First-principles data

## tetragonal lanthanum dicarbide
r2SCAN+rVV10 results
crystal cohesive energy: 6.88 eV per atom

## Er in P63/mmc
B3LYP results
remark: perhaps far from converged in the k-mesh
single-crystal elastic constant C33: 72.2 GPa
single-crystal elastic constant C44: 26.1 GPa
single-crystal elastic constant C66: 29.0 GPa
expt.: C33 85.54 GPa (hexagonal, single crystal, 298 K), C44 26.45 GPa (hcp, 300 K, adiabatic)

## BaLa2In2S7 in Pbam
r2SCAN+D3 results
a: 11.592 Å
b lattice parameter: 12.414 Å
unit-cell parameter c: 4.072 Å

## huntite-type gadolinium iron borate
PBE, Reuss's bound, as under hydrostatic pressure results
K0: 148 GPa

## Cd4As2Br3 in Pa-3
HSE06+D3 results
cell volume per atom: 27 Å^3/atom
expt.: volume 27.95 Å³/atom (150 K, diffraction)

## K2Mn(SO4)2·2H2O in P-1
PBE0 results
computed band gap: 6.6 eV

## brownmillerite-type dicalcium ferrite
revPBE+D3 results
spin magnetic moment μS on the iron atom: 3.49 Bohr magnetons
expt.: ordered moment 4.5 μB (for Fe, 4.2 K)

## rock-salt SrO in Fm-3m
B3LYP results
computed minimum direct energy gap: 5.33 eV
expt.: smallest direct gap 5.79 eV (NaCl structure, 2 K, at X)

## Cu2CoSnS4 (CCoTS) in I-42m
BEEF-vdW results
formation energy from the elements: -0.3 eV per atom

## Y3Sc2Al3O12 in Ia-3d
HSE06+D3 results
formation energy from the elements: -3.6 eV per atom

## Ca2CuO3 in Immm
r2SCAN+D3 results
K0: 129 GPa

## tetragonal triuranium silicide
HSE06+D3 results
formation energy from the elements: -0.3 eV per atom
expt.: formation enthalpy -100 kJ/mol (fluorine bomb calorimetry)